First-principles data

When rock-salt TlCl (Fm-3m) is calculated with HSE06, the mean atomic volume is 35 A^3/atom. Experiment gives TlCl (Pm-3m) a volume of 29.68 Å³/atom (diffraction).
We ran PBEsol on W6CoPtNi4 intermetallic (Amm2, No. 38) ((100)-plane biaxial strain: -3%) and found that its mean atomic volume is 13 A^3/atom.
We ran MEAM (force field) on CoFe6Ni7 (P4/mmm) and found that its mean atomic volume is 11 A^3/atom.
When Sc2FeAl4Sn2 (I4/mmm) is calculated with revTPSS, the mean atomic volume is 19 A^3/atom.
When bismuth telluride (Bi4Te3) (R-3m, No. 166) is calculated with rev-vdW-DF2, the mean atomic volume is 35 A^3/atom.
When 87R-SiC (R3m, No. 160) (ε_[1-100] = -1.5%, uniaxial) is calculated with r2SCAN, the mean atomic volume is 10 A^3/atom. Measurements on unstrained SiC (R3m) find a volume of 10.35 Å³/atom (diffraction).
We ran LDA on MgZn5S4Te2 (R3, No. 146) and found that its mean atomic volume is 22 A^3/atom.
We ran MEAM (force field) on face-centered cubic Ir ((110)-plane biaxial strain: -1.5%) and found that its mean atomic volume is 14 A^3/atom. Experimentally, unstrained Ir (Fm-3m) has a volume of 14.15 Å³/atom (diffraction).